MgZnAl₄O₈ (F4̄3m, cubic) by MACE-MPA-0+D3(BJ) (machine-learned potential) => volume 10 Å³ per atom
cubic perovskite CsCdBr₃ (Pm3̄m, cubic) by MACE-MPA-0 (machine-learned potential) => volume 36 Å³ per atom [experiment: volume = 30.28 Å³/atom (diffraction)]
RuCoGaAl (P4mm, tetragonal) by DFT-PBE => volume 13 Å³ per atom
ordered Ge₀.₅Si₀.₅O₂ (C222₁, orthorhombic) by DFT-PBEsol => volume 15 Å³ per atom
KAgAlF5 (Pmmm) by RPBE => volume 17 Å³ per atom
ordered Hf₀.₅Zr₀.₅N (C2/m, monoclinic) by SevenNet-l3i5 (machine-learned potential) => volume 12 Å³ per atom
Na₂TaNbO₆ (Fm3̄m, cubic) by DFT-r2SCAN => volume 12 Å³ per atom
RhO₂ (P4₂/mnm, tetragonal) by SevenNet-l3i5 (machine-learned potential) => volume 11 Å³ per atom
romarchite (SnO) by r²SCAN+rVV10 => volume 17 Å³ per atom [experiment: volume = 17.48 Å³/atom (diffraction)]
alpha-Ga₂O₃ (R3̄c, rhombohedral) by PET-OMat-S (machine-learned potential) => volume 10 Å³ per atom [experiment: Ga2O3 (C2/m): volume = 10.44 Å³/atom (273 K, diffraction)]
m-ZrO₂ by DFT-r2SCAN => volume 12 Å³ per atom [experiment: volume = 11.74 Å³/atom (diffraction)]
TaWO₄ (P4̄2₁m, tetragonal) by SevenNet-l3i5 (machine-learned potential) (remark: doubtful: it relaxed to a cell whose proportions differ from the given one's by over 8%) => volume 13 Å³ per atom
KInTe₂ (I4/mcm, tetragonal) by DFT-PBEsol => volume 33 Å³ per atom [experiment: volume = 33.53 Å³/atom (diffraction)]
PbI₂ (P6₃mc, hexagonal) by PBE+D3(BJ) => volume 42 Å³ per atom [experiment: PbI2 (R-3m): volume = 41.84 Å³/atom (diffraction)]
Si₄C₃Sn (Pm, monoclinic) by GFN1-xTB (tight binding) => volume 14 Å³ per atom
PtPd₂ (I4/mmm, tetragonal) by DFT-PBE => volume 15 Å³ per atom
VMoCo4 (C2/m) by PET-OMat-S (machine-learned potential) => volume 12 Å³ per atom
ordered In₀.₇₅Ga₀.₂₅N (P4̄3m, cubic) by DFT-PBE => volume 15 Å³ per atom
ordered Sc₀.₈Al₀.₂N (C2/m, monoclinic) by DFT-PBE => volume 11 Å³ per atom
HfTi₂C₃ (Immm, orthorhombic) by DFT-PBEsol => volume 11 Å³ per atom
In₄Al₃GaP₄As₄ (P1, triclinic) by PET-OMat-S (machine-learned potential) => volume 25 Å³ per atom
In3GaN2As2 (Pm) by DFT-PBE => volume 20 Å³ per atom
cubic BaTiO3 (Pm-3m) by MACE-MPA-0 (machine-learned potential) => volume 13 Å³ per atom [experiment: volume = 12.86 Å³/atom (diffraction)]
YNi₂Si₂ (I4/mmm, tetragonal) by SevenNet-0 (machine-learned potential) => volume 15 Å³ per atom [experiment: volume = 14.97 Å³/atom (diffraction)]